1. Ti4Al2CN in P-3m1, (11-20) surface, 4.5-Å-thick slab: DFT (PBE) surface energy per unit area 2.30 J/m^2
2. 2H-WS2 in P63/mmc, sheet, 3 layers: r2SCAN meta-GGA electron affinity (EA) 3.98 eV [lab value: WS2 (R3m): electron affinity = 3.62 eV (film, 1 layer, inverse photoemission with UPS)]
3. Sn3PbTe4 in Pm-3m, As substituting for Te (next to 6 Sn), 1 in 16: PET-OMAD-S (machine-learned potential) substitution energy E_sub 0.76 eV
4. Ga5P2As3 in Cm, neutral As vacancy (site 1 of 2), 30-atom cell, from the pure elements: MACE-MPA-0 (machine-learned potential) energy of formation 2.66 eV
5. ZrSnHf2Si4O16 in Immm, neutral missing O atom (v_O) (site 2 of 5), 24-atom simulation cell: DFT (PBE) largest displacement magnitude among host-lattice atoms 0.265 Å
6. CsPbBr2Cl in P4/mmm: DFT (PBE) average electron effective mass 0.23 mₑ
7. YGa3Sc6N10 in Pm: PET-MAD-S 1.6 (machine-learned potential) maximum zone-centre vibrational frequency of the computational cell 653.5 cm⁻¹, mixing enthalpy with respect to C2/m Y2Sc3N5 and C2/m Ga2Sc3N5 28.43 meV/atom
8. ordered Hf0.5Ti0.5O2 in Pmc2_1, (110) surface, 10.7-Å-thick slab: DFT-LDA theoretical lowest direct bandgap 3.071 eV
9. NiZnSe2 in R-3m: DFT (PBE) DOS within ~0.2 eV of E_F 0.652 states/eV per atom, Fermi-surface average of v_F 4.823 10⁵ m/s, Voigt–Reuss–Hill shear modulus 30.50 GPa, E_VRH 81.50 GPa, elastic constant C11 134.7 GPa, elastic constant C12 58.76 GPa
10. HfTa2Nb3N6 in Pm, neutral Nb-on-Ta antisite (Nb_Ta) (site 2 of 2), 24-atom simulation cell: DFT (PBEsol) DOS within ~0.4 eV of E_F 0.276 states/eV per atom
11. Sr6GaN5 in P6_3/mcm: HSE06 hybrid DFT (remark: doubtful) theoretical largest eigenvalue gap in the neighborhood of the Fermi level 1.193 eV
12. C54 TiSi2 in Fddd, Al substituting for Si, under +1% of biaxial strain in the (001) plane, 1 in 24: MACE-MPA-0 (machine-learned potential) substitution energy E_sub 0.43 eV